- BaAuZn2Si (I4mm, No. 107): MACE-MPA-0 (machine-learned potential) cell volume per atom 22.0 Å^3/atom
- Mo3AsP2 (R32), R32 order with 42% unlike pairs: LAK DOS within ~0.4 eV of EF 0.390 states/eV per atom
- Ga2InPAs2 (P3m1), +3% biaxial strain in the (0001) plane, other dimensions held: PET-OMAD-S (machine-learned potential) energy difference ΔE with respect to the unstrained lattice 19.01 meV atom⁻¹, avg. in-plane stress (+ = tension) 4.019 GPa
- BiNbO4 (P-1, No. 2), -1% biaxial strain in the (010) plane: HSE06 calculated VBM–CBM gap 3.68 eV; vs observed: BiNbO4 (P-1): optical gap 3.36 eV (at an unstated temperature, by diffuse reflectance, on a polycrystal)